ordered Cd0.8Hg0.2Te (space group P3m1) was studied in Stillinger-Weber (force field), where its volume equals 33.9 Å³ per atom. Within GGA-PBEsol, FePd (space group R-3m) (at 3 GPa) is found to have a volume of 13.1 Å³ per atom. GaB5N5P (space group P3m1) (ε_biax = -1.2% in the (0001) plane) was studied in GFN1-xTB (tight binding) (remark: doubtful: it relaxed to a cell whose proportions differ from the given one's by over 8%), where its volume equals 8.0 Å³ per atom. ZnCl2 (space group R-3m) was studied in PBE+D3(BJ), where its volume equals 21.4 Å³ per atom. Experimentally, ZnCl2 (P21/c) has a volume of 25.10 Å³/atom (diffraction). Within GGA-PBE, Pb3Cd3STe5 (space group Pmmm) is found to have a volume of 30.9 Å³ per atom. Within PET-MAD-S 1.6 (machine-learned potential), Ca3La3Sn2 (space group Pmmm) (ε_biax = -4.5% in the (001) plane) is found to have a volume of 30.1 Å³ per atom. YCd4PO4 (space group P4/mmm) was studied in GGA-PBE, where its volume equals 16.9 Å³ per atom. simple cubic As was studied in LDA, where its volume equals 19.2 Å³ per atom. When As (R-3m) is measured, the volume is 21.33 Å³/atom (78 K, diffraction).